Simulation summary

W2NbS4Te2 in #156; rev-vdW-DF2; enthalpy of formation: -0.69 eV atom⁻¹
Pb2SnZnTe4 in #123, at 8 GPa; vdW-DF-C09; calculated VBM–CBM gap: 0.00 eV
Rh2Co in #12, -1.5% uniaxial strain along [010]; PBEsol; average volume per atom: 12.6 Å³/atom
InGa5Al2P2As6 in #42, -4.5% biaxial strain in the (001) plane; r2SCAN (remark: doubtful); electron band mass: 0.40 m0
ordered LuTe0.5S0.5 in #194; LDA; average volume per atom: 21.6 Å³/atom
Al2GaTe3 in #12; MGGAC; calculated E_g (direct): 2.345 eV
Na2O in #227; r2SCAN0; average volume per atom: 40.6 Å³/atom [observed: Na2O (Fm-3m): volume = 14.25 Å³/atom (diffraction)]
PtTa2S4Se2 in #12, at 3 GPa; r2SCAN+D3(BJ); longest Ta–X distance (X = first-shell neighbor): 2.603 Å; ΔV/V: -6.028 %
Ba2CdS3 in #164; DD-r2SCANH; calculated VBM–CBM gap: 3.43 eV
Hf2SnO in #43, at 2 GPa; PBEsol; DOS near E_F (about ±0.2 eV): 0.275 states/eV per atom
PdCu4 in #84, +2.4% biaxial strain in the (001) plane; HSE06; calculated VBM–CBM gap: 0.00 eV
PaAsTe in #129; SevenNet-l3i5 (machine-learned potential); softest optical mode frequency at q = 0 (negative if unstable): 46.60 1/cm